Calculated properties

- Mo2InGaO8 (molybdenum indium gallium oxide) in C2: r2SCAN meta-GGA ρ 6.348 g/cc, ⟨d_NN⟩ 1.913 Å, a 6.900 Å, unit-cell edge length b 11.09 Å, unit cell dimension c 4.830 Å, β (conventional cell) 134.4 degrees
- Hf4PtS10 (hafnium platinum sulfide) in C2/m: r2SCAN+rVV10 harmonic mean of the directional hole effective masses 0.888 mₑ
- Zr2ZnN (zirconium zinc nitride) in R-3m, (11-20) slab, thickness t = 6.5 Å: r2SCAN meta-GGA density of states within about 0.2 eV of the Fermi energy 0.663 states/eV per atom
- Ni2Si3 (nickel silicide) in P-4c2: r2SCAN meta-GGA mean atomic volume 12.6 Å³/atom
- KCsSeF6 in P312: DSH calculated width of the largest electronic gap close to E_F 8.736 eV, calculated gap between the highest occupied and lowest unoccupied levels 8.736 eV
- Rh-Pd compound Rh2Pd3, (0001)-oriented film, t_film ≈ 11 Å, surface ∥ parent {111}_cubic, outermost Rh → Cu: r2SCAN meta-GGA E_vac − E_F 4.75 eV
- GeBiSbTe4 in P2, neutral antisite Sb on the Bi sublattice (site 1 of 2), simulation box of 28 atoms: r2SCAN meta-GGA calculated gap between the highest occupied and lowest unoccupied levels 0.074 eV
- hexagonal-diamond Ge in P6_3/mmc, substitutional N atom, on 1 of 48 sublattice sites: DFT-LDA calculated gap between the highest occupied and lowest unoccupied levels 0.000 eV
- Ag-Cu-Al compound Ag3Cu2Al3 in P3m1, (11-20) slab, thickness t = 7.1 Å: HSE06 hybrid DFT E_vac − E_F 4.25 eV
- anti-CdI2-type Ti2O in P-3m1, Al substituting for Ti, 1 in 18: r2SCAN meta-GGA substitution energy E_sub 0.94 eV
- chalcopyrite ZnGeAs2 in I-42d: PBEsol+D3 mean atomic volume 21.9 Å³/atom [measured: volume 22.40 Å³/atom (diffraction)]
- MgNiP (magnesium nickel phosphide) in P6_3/mmc: rVV10 density of states within about 0.4 eV of the Fermi energy 0.475 states/eV per atom
- Pt3TeS4Se, neutral antisite Se on the S sublattice (site 2 of 2) in a sheet, simulation box of 36 atoms: rev-vdW-DF2 (remark: doubtful) electron affinity 3.94 eV
- LaYBi2 in R-3m, neutral Li interstitial, 28-atom cell: N12 density of states within about 0.4 eV of the Fermi energy 0.275 states/eV per atom
- Ti3Nb3GeSi2 in P-62m, (10-10) surface, 17.7 Å film: r2SCAN+D3(BJ) density of states within about 0.2 eV of the Fermi energy 0.626 states/eV per atom
- TaMoSi in P-62m, (10-10) surface, 17.9 Å film: DFT (PBEsol) density of states within about 0.2 eV of the Fermi energy 0.477 states/eV per atom